Computed values

Co₂P₂O₇ (C2/m) by r2SCAN meta-GGA -> theoretical maximum gap around the Fermi energy 1.486 eV, theoretical gap between the highest occupied and lowest unoccupied levels 1.486 eV
TlHgInCl6 (P312), neutral Cl vacancy, 27-atom cell by DD-RSH-CAM (remark: doubtful) -> theoretical maximum gap around the Fermi energy 2.470 eV
ordered GaAs₀.₂₅Sb₀.₇₅ (Cm) by HSE06 hybrid DFT -> theoretical maximum gap around the Fermi energy 0.693 eV, theoretical gap between the highest occupied and lowest unoccupied levels 0.693 eV [experiment: GaAs0.25Sb0.75 (alloy, F-43m): band gap = 0.68 eV (polycrystal, 300 K, optical)]
famatinite-type In₀.₂₅Ga₀.₇₅P by DFT-LDA -> theoretical maximum gap around the Fermi energy 1.200 eV, theoretical gap between the highest occupied and lowest unoccupied levels 1.200 eV
SnSr₂O₄ (P4₂/ncm), substitutional H on the O site (site 3 of 3), 1 in 16 by PBEsol+D3(BJ) -> theoretical maximum gap around the Fermi energy 2.303 eV, theoretical gap between the highest occupied and lowest unoccupied levels 0.000 eV [experiment: undoped SnSr2O4 (Cmce): optical gap = 4.6 eV (roughly, at an unstated temperature, by optical absorption)]
YP5 (P21/m), Ca substituting for Y, 1 in 6 by r2SCAN meta-GGA -> theoretical maximum gap around the Fermi energy 0.248 eV, theoretical gap between the highest occupied and lowest unoccupied levels 0.000 eV
CoLa₄Cl₅ (C2/m), neutral interstitial Cl, 30-atom cell by HSE06 hybrid DFT -> theoretical maximum gap around the Fermi energy 0.439 eV, theoretical gap between the highest occupied and lowest unoccupied levels 0.000 eV
SrBi2O6 (P-31m), Ru substituting for Bi, 6.25% Ru by DD-RSH-CAM -> theoretical maximum gap around the Fermi energy 4.053 eV, theoretical gap between the highest occupied and lowest unoccupied levels 4.053 eV, total magnetization of the cell 3 μB, largest local spin magnetic moment μ_spin 2.013 μB [experiment: undoped SrBi2O6 (P-31m): optical gap = 2.0 eV (diffuse reflectance)]
ZrSiO4 (I41/amd), Ge substituting for Si, 1 in 6 by HSE06 hybrid DFT -> theoretical maximum gap around the Fermi energy 6.459 eV, theoretical gap between the highest occupied and lowest unoccupied levels 6.459 eV [experiment: undoped ZrSiO4 (I41/amd): band gap = 7.1 eV (estimate from synchrotron-excited luminescence spectra)]
MoWS₂Se₂ (Pmn2₁) by DD-r2SCANH -> theoretical maximum gap around the Fermi energy 1.482 eV, theoretical gap between the highest occupied and lowest unoccupied levels 1.482 eV [experiment: MoWS2Se2 (alloy, P63/mmc): optical gap = 1.74 eV (nanostructure, UV-Vis absorbance)]
moissanite-6H (SiC), substitutional Ru on the Si site (site 2 of 3), 1 in 24 by HSE06 hybrid DFT -> theoretical maximum gap around the Fermi energy 1.541 eV, theoretical gap between the highest occupied and lowest unoccupied levels 1.541 eV [experiment: undoped SiC (6H, P63mc): band gap = 3.02 eV (indirect)]
SnSb₄Se₇ (P3̄m1), substitutional Li on the Sn site, 1 in 4 by HSE06 hybrid DFT -> theoretical maximum gap around the Fermi energy 0.305 eV, theoretical gap between the highest occupied and lowest unoccupied levels 0.000 eV
beta-TaBiO₄ by HISS -> theoretical maximum gap around the Fermi energy 4.846 eV, theoretical gap between the highest occupied and lowest unoccupied levels 4.846 eV [experiment: band gap = 2.77 eV (powder, UV-visible diffuse reflectance)]
Al5As3Sb2 (R3m), P substituting for As (site 1 of 3), 1 in 21 by r2SCAN meta-GGA -> theoretical maximum gap around the Fermi energy 1.088 eV, theoretical gap between the highest occupied and lowest unoccupied levels 1.088 eV
AgSbS₂ (P1̄), substitutional Mn on the Ag site (2-fold site), 1 in 8 by M05-2X -> theoretical maximum gap around the Fermi energy 3.759 eV, theoretical gap between the highest occupied and lowest unoccupied levels 3.759 eV, total magnetization of the cell 4 μB, largest local spin magnetic moment μ_spin 4.478 μB [experiment: undoped AgSbS2 (phase not stated): band gap = 1.72 eV]
FeCsF₄ (Pbcm), substitutional Co on the Fe site, 25% Co by HSE06 hybrid DFT (remark: not the ground state; doubtful) -> theoretical maximum gap around the Fermi energy 3.346 eV
Pb4Sn3S6Se (Cm) by HSE06 hybrid DFT -> theoretical maximum gap around the Fermi energy 0.694 eV, theoretical gap between the highest occupied and lowest unoccupied levels 0.694 eV
TiYSi₂O₇ (C2), neutral interstitial Ti, 33-atom cell by TASK -> theoretical maximum gap around the Fermi energy 3.908 eV, theoretical gap between the highest occupied and lowest unoccupied levels 0.000 eV
W₂NaRb₃O₈ (P3̄m1) by HSE06 hybrid DFT -> theoretical maximum gap around the Fermi energy 6.495 eV, theoretical gap between the highest occupied and lowest unoccupied levels 6.495 eV
SnCdCu₂S₄ (Pmn2₁), substitutional Zn on the Cd site, 1 in 4 by HSE06 hybrid DFT (remark: doubtful) -> theoretical maximum gap around the Fermi energy 1.284 eV [experiment: undoped SnCdCu2S4 (I-42m): band gap = 1.38 eV]
GeSi₅ (P6₃mc), neutral Si vacancy (site 4 of 5), 48-atom cell by GFN1-xTB (tight binding) (remark: doubtful: the cell, or its vacuum, may be too small for this result) -> theoretical maximum gap around the Fermi energy 0.300 eV, theoretical gap between the highest occupied and lowest unoccupied levels 0.300 eV
NaH₄O₂I (P1̄), substitutional Cl on the I site, 1 in 6 by r2SCAN+D3(BJ)-ATM -> theoretical maximum gap around the Fermi energy 4.357 eV, theoretical gap between the highest occupied and lowest unoccupied levels 4.357 eV
SnGe₈Si₃ (Cm), neutral Ge on the Si site (next to 3 Ge and 1 Si), 24-atom cell by HSEsol -> theoretical maximum gap around the Fermi energy 0.629 eV, theoretical gap between the highest occupied and lowest unoccupied levels 0.629 eV
Cu₃K₂RbAs₂ (R3̄m), substitutional Bi on the As site, 1 in 8 by DFT (PBEsol) -> theoretical maximum gap around the Fermi energy 1.065 eV, theoretical gap between the highest occupied and lowest unoccupied levels 1.065 eV